Calculations on MgO (magnesium monoxide) (Fm-3m, cubic) (under uniaxial strain of +1.6% in the [001] direction, other dimensions fixed) with DFT-PBEsol yield a calculated smallest direct gap of 4.475 eV. Experiment gives unstrained MgO (Fm-3m) a band gap of 7.77 eV. Calculations on w-boron nitride (P63mc, hexagonal) (sheared by +4.5% between the [1-100] and [0001] axes) with GLLB-SC yield a calculated smallest direct gap of 10.71 eV. Measurements on BN (hexagonal (layered), P63/mmc) find a smallest direct gap of 6.42 eV (film, 300 K, photocurrent excitation spectroscopy). With DFT (LDA), we obtain for chalcopyrite lithium gallium ditelluride (pressure: 1 GPa) a calculated smallest direct gap of 1.903 eV. In experiments on LiGaTe2 (chalcopyrite, I-42d) at ambient pressure, the band gap is 2.41 eV (single crystal, 298 K). With B3LYP, we obtain for CsO3Cl (R3m) a calculated smallest direct gap of 7.352 eV. With DFT-HSE06, we obtain for ordered AlAs0.5Sb0.5 (P-4m2, tetragonal) a calculated smallest direct gap of 1.418 eV. Calculations on t-zirconium(IV) oxide (pressure: 2.5 GPa) with HSEsol yield a calculated smallest direct gap of 5.792 eV. In experiments on ZrO2 (tetragonal, P42/nmc), the smallest direct gap is 5.87 eV (film, nanostructure, 5 nm layers in Al2O3 nanolaminate, Al2O3 absorption subtracted, optical transmission and reflection). Calculations on YAlN2 (P3m1, trigonal) ((0001) plane strained biaxially by +1.5%) with GW (G0W0 from PBE) yield a calculated smallest direct gap of 3.078 eV. Calculations on ordered CdS0.5Te0.5 (P-4m2, tetragonal) ((001) plane strained biaxially by +1.5%) with HSE06@PBE yield a calculated smallest direct gap of 1.280 eV. With HSE06@PBE, we obtain for GaAl2AsSb2 (Cm) a calculated smallest direct gap of 1.546 eV. With DFT-PBE, we obtain for zincblende cadmium(II) selenide (F-43m, cubic) a calculated smallest direct gap of 0.608 eV. In experiments on it, the band gap is 1.7 eV (zincblende, 300 K). With HSE06@PBE, we obtain for Ge2Si (I41/amd) a calculated smallest direct gap of 1.018 eV. With HSE06@PBE, we obtain for ordered Mg0.5Zn0.5O (R-3m, rhombohedral) ((0001) plane strained biaxially by +3%) a calculated smallest direct gap of 4.345 eV. In the lab, Mg0.5Zn0.5O (alloy, P63mc) shows a band gap of 4.5 eV (film). Calculations on ordered In0.5Al0.5N (P3m1, trigonal) ((10-10) plane strained biaxially by -2.4%) with HSE06@PBE yield a calculated smallest direct gap of 2.144 eV. In experiments on In0.5Al0.5N (alloy, wurtzite, P63mc), the optical gap is 2.56 eV (film, sputtered on sapphire, degenerate n-type 10^20-10^21 cm-3, Burstein-Moss shifted). Calculations on Li2CaGeO4 (lithium calcium germanate) (I-42m, tetragonal) ((001) plane strained biaxially by +3%) with HSEsol yield a calculated smallest direct gap of 5.901 eV. With HSE06@PBE, we obtain for ordered Ga0.5Al0.5N (R-3m, rhombohedral) a calculated smallest direct gap of 4.182 eV. With GW (G0W0 from PBE), we obtain for wurtzite ZnO (P63mc) (+2% uniaxial strain along [0001]) a calculated smallest direct gap of 1.759 eV. When unstrained ZnO (wurtzite, P63mc) is measured, the band gap is 3.2 eV. Calculations on InAl2P2As (I-4m2) (+1.5% biaxial strain in the (001) plane) with revTPSS yield a calculated smallest direct gap of 1.799 eV. With PBE0, we obtain for β-cadmium indium selenide (I-4, tetragonal) a calculated smallest direct gap of 2.465 eV. As measured, CdIn2Se4 (I-4) has a smallest direct gap of 1.49 eV (β, absorption edge). Calculations on AlBNP (P3m1, trigonal) (uniaxially strained by +0.5% along [11-20]) with HSE06@PBE yield a calculated smallest direct gap of 2.135 eV. With HSE06@PBE, we obtain for C (carbon) (Fd-3m, cubic) (pressure: 12 GPa) a calculated smallest direct gap of 7.035 eV. Experimentally, C (diamond, Fd-3m) at ambient pressure has a smallest direct gap of 7.3 eV. With GW (G0W0 from PBE), we obtain for NaNCO (R3m) (at 4 GPa) a calculated smallest direct gap of 8.019 eV. With GW (G0W0 from PBE), we obtain for InAlSb2 (P-4m2) (-2.25% biaxial strain in the (001) plane) a calculated smallest direct gap of 1.171 eV. With DFT-PBEsol, we obtain for chalcopyrite copper indium ditelluride (pressure: 1.5 GPa) (remark: doubtful: the gap is so narrow that the bands may be crossed or inverted) a calculated smallest direct gap of 0.139 eV. Experimentally, CuInTe2 (I-42d) at ambient pressure has a band gap of 0.97 eV (single crystal, 293 K, absorption edge from transmission and reflection). With DFT (LDA), we obtain for InI (Cmcm) (at 1 GPa) a calculated smallest direct gap of 0.695 eV. With HSE06@PBE, we obtain for ZnAl2Se4 (Fd-3m) a calculated smallest direct gap of 2.538 eV. Experiment gives ZnAl2Se4 (I-4) a band gap of 3.52 eV (13 K, optical energy gap). Calculations on alpha-dilithium oxide (pressure: 3 GPa) with HSE06@PBE yield a calculated smallest direct gap of 7.363 eV. Calculations on GaAl2As3 (I-4m2, tetragonal) with DFT-PBE yield a calculated smallest direct gap of 1.071 eV. With WC, we obtain for LiBGeSe4 (I-4, tetragonal) a calculated smallest direct gap of 2.107 eV. Calculations on cubic boron monoarsenide (pressure: 12 GPa) with PBE0 yield a calculated smallest direct gap of 4.978 eV. Experimentally, BAs (F-43m) at ambient pressure has a smallest direct gap of 4.12 eV (298 K, ellipsometry). With GFN1-xTB (tight binding), we obtain for zincblende boron monophosphide (pressure: 12 GPa) a calculated smallest direct gap of 3.239 eV. Experimentally, BP (F-43m) has a smallest direct gap of 4.25 eV (film, photo- and electroreflectance). With DFT-HSE06, we obtain for PbAg2S2 (P-3m1) (on the lattice of BaAg2S2) (remark: doubtful: the step to a band edge, which was taken from another method's bands, may not hold here) a calculated smallest direct gap of 1.112 eV. With PBE+D3+U, we obtain for ZnSiN2 (zinc silicon nitride) (R-3m, rhombohedral) ((11-20) plane strained biaxially by -1%) a calculated smallest direct gap of 3.279 eV.